DFT results

With GGA-PBEsol, we obtain for MgHg2Be2Te5 (R3m) (P = 4 GPa) a volume of 27.0 Å³ per atom.
Calculations on NiAs-type IrSn with GGA-PBEsol yield a volume of 19.2 Å³ per atom. When it is measured, the volume is 19.05 Å³/atom (diffraction).
With PET-MAD-S 1.6+D3(BJ) (machine-learned potential), we obtain for MgZnSSe (Pm) ((001) in-plane biaxial strain of -1.6%) a volume of 21.9 Å³ per atom.
With r²SCAN, we obtain for neptunium disilicide (C2/c) (remark: doubtful: the cell isn't fully relaxed) a volume of 18.6 Å³ per atom.